Calculated properties

According to r2SCAN meta-GGA, Sr2CuPBi (space group P21/m) has a mean distance from the Cu site to its first shell of neighbours of 2.170 Å.
According to GGA-PBEsol, the lanthanum iron oxide La3FeO6 (space group Cmc21) has a volume of 15 Å³/atom.
According to r²SCAN+rVV10, PbO (lead(II) oxide) (space group P63mc) has a calculated band gap of 1.5 eV. When PbO (P4/nmm) is measured, the band gap is 1.94 eV (an indirect gap, at 300 K, by optical absorption, on a single crystal).
At the HSE06 hybrid DFT level, the francium nickel hydride Fr2NiH4 (space group I4/mmm) (P = 4.5 GPa) shows an onset of strong absorption (10 per μm) of 4.146 eV, a reflectance at 589 nm of 9.718 %, a refractive index at 589 nm of 1.906, an extinction coefficient at 589 nm of 0.000, a refractive index at 193 nm of 1.652 and an extinction coefficient at 193 nm of 0.546.
At the DFT-LDA level, SeOF2 (seleninyl fluoride) (space group P21/m) (remark: doubtful: it relaxed to a cell whose proportions differ from the given one's by over 8%) shows a bulk modulus of 24 GPa.
According to PET-OMat-S (machine-learned potential), Y4FeZn3 (space group P4/mmm) has a lowest optical phonon at the zone centre (negative if imaginary) of 37.67 cm⁻¹.
At the r2SCAN meta-GGA level, ordered CoRuGe0.5Si0.5 (space group P4mm) shows a calculated band gap of 0.0 eV.
At the GLLB-SC level, an isolated sheet of SnS2 (tin disulfide) (strained -1.2% along both in-plane axes) shows a hole mass (harmonic mean over directions) of 0.486 m_e.
According to GGA-PBEsol, AuSrTeF (space group P4/nmm) (remark: doubtful: the cell is unstable against strain in DFT) has an elastic constant C11 of 99.34 GPa, an elastic constant C12 of 40.23 GPa, an elastic constant C13 of 49.58 GPa, an elastic constant C33 of 58.06 GPa and an elastic constant C44 of -0.39 GPa.
At the rMS-RPBEl level, intermetallic WAu4 (space group I4/mmm) (remark: doubtful: it includes the strain energy of another functional's geometry) shows an energy of formation of 0.2 eV/atom.
According to GGA-PBEsol, intermetallic Co5CuTi6 (space group Cmmm) ((100) plane strained biaxially by +1%) has a density of states within about 0.4 eV of the Fermi level of 1.130 states/eV per atom, a spin polarisation near the Fermi level of 9.97 %, a largest spin moment on one atom of 0.747 μB, an energy relative to the unstrained cell of 1.883 meV/atom and a mean in-plane stress, positive in tension of 2.390 GPa.
According to HSE06 hybrid DFT, intermetallic Hf3Ga2 (space group P4/mbm) has a volume of 19 Å³/atom.